With PET-OMat-S (machine-learned potential), we obtain for TaTiSi₂ [No. 65] a cell volume per atom of 15.4 Å³/atom.
With DFT-PBE, we obtain for PdSi [No. 129] a cell volume per atom of 14.5 Å³/atom. In experiments on PdSi (Pnma), the volume is 14.65 Å³/atom (diffraction).
Calculations on Mg₃ZnCd₂Te₆ [No. 157] with DFT-PBEsol yield a cell volume per atom of 32.7 Å³/atom.
Calculations on RuFeCoSi [F-43m] with MACE-MPA-0 (machine-learned potential) yield a cell volume per atom of 12.2 Å³/atom.
With MACE-MPA-0+D3(BJ) (machine-learned potential), we obtain for 3C-SiC a cell volume per atom of 10.3 Å³/atom. Experiment gives it a volume of 10.35 Å³/atom (diffraction).
Calculations on NiFe [No. 166] with PET-OMat-S (machine-learned potential) yield a cell volume per atom of 11.2 Å³/atom. In the lab, NiFe (P4/mmm) shows a volume of 11.49 Å³/atom (diffraction).
With PET-MAD-S 1.6+D3(BJ) (machine-learned potential), we obtain for SnGe₂S₃Se₃ [No. 157] a cell volume per atom of 22.3 Å³/atom.
Calculations on Ti2SiGeO8 [Immm] with rigid-ion Morse (force field) yield a cell volume per atom of 9.7 Å³/atom.
Calculations on TaMo2 [Cmcm] with EAM (force field) yield a cell volume per atom of 16.3 Å³/atom.
Calculations on ordered Mg₀.₅Zn₀.₅Cl₂ [No. 12] with PET-MAD-S 1.6+D3(BJ) (machine-learned potential) yield a cell volume per atom of 21.5 Å³/atom.
With DFT-PBE, we obtain for NbMoAs₄ [No. 12] a cell volume per atom of 16.6 Å³/atom.
Calculations on full-Heusler Co₂FeSi with DFT-PBEsol yield a cell volume per atom of 10.8 Å³/atom.
With AM05, we obtain for In₃Ga₅P₆AsSb [No. 8] a cell volume per atom of 23.9 Å³/atom.
With MACE-MPA-0 (machine-learned potential), we obtain for SnPb₂CGe₂ [No. 119] a cell volume per atom of 26.1 Å³/atom.
Calculations on Rb₂MgZnF₆ [No. 123] with PET-MAD-S 1.6 (machine-learned potential) yield a cell volume per atom of 13.6 Å³/atom.
With DFT-PBEsol, we obtain for La₈O₈TeSSe₂ [No. 12] a cell volume per atom of 20.4 Å³/atom.
With DFT-r2SCAN, we obtain for Cd2SiGeAs4 [I-4] a cell volume per atom of 24.6 Å³/atom.
Calculations on SnSiGeN₄ [No. 6] with PET-MAD-S 1.6 (machine-learned potential) yield a cell volume per atom of 12.9 Å³/atom.
Calculations on CdMgSSe [R3m] with MACE-MPA-0 (machine-learned potential) yield a cell volume per atom of 26.6 Å³/atom.
Calculations on TiNiGeSi [Pmn21] with DFT-PBE yield a cell volume per atom of 14.0 Å³/atom.
With SevenNet-0 (machine-learned potential), we obtain for MgZnSn₂O₆ [No. 26] a cell volume per atom of 11.5 Å³/atom.
With PBE+D3(BJ), we obtain for Sn₄Si₇Ge [No. 8] a cell volume per atom of 24.9 Å³/atom.
Calculations on Hf₃TaW₂N₆ [No. 174] with SevenNet-0 (machine-learned potential) yield a cell volume per atom of 11.7 Å³/atom.
Calculations on PtNiCuAl₂ [No. 156] with EAM (force field) yield a cell volume per atom of 14.6 Å³/atom.
With DFT-r2SCAN, we obtain for BaSrZrSnO6 [F-43m] a cell volume per atom of 14.1 Å³/atom.
With DFT-PBE, we obtain for PtNi₂Si₆ [No. 164] a cell volume per atom of 14.5 Å³/atom.
With DFT-PBE, we obtain for ordered W₀.₅Mo₀.₅Si₂ [No. 65] a cell volume per atom of 13.6 Å³/atom.
Calculations on CsInI₂ [No. 164] with DFT-PBE yield a cell volume per atom of 51.7 Å³/atom.
Calculations on Cs₂AgSbI₆ [No. 123] with PET-MAD-S 1.6 (machine-learned potential) yield a cell volume per atom of 44.0 Å³/atom.
With MACE-MPA-0 (machine-learned potential), we obtain for ordered Si₀.₂₅Ge₀.₇₅ [No. 115] a cell volume per atom of 22.4 Å³/atom.
Calculations on Hf₃ZrW₂N₆ [No. 146] with DFT-PBEsol yield a cell volume per atom of 11.1 Å³/atom.
Calculations on rhombohedral Ni₃C with DFT-PBEsol yield a cell volume per atom of 9.5 Å³/atom.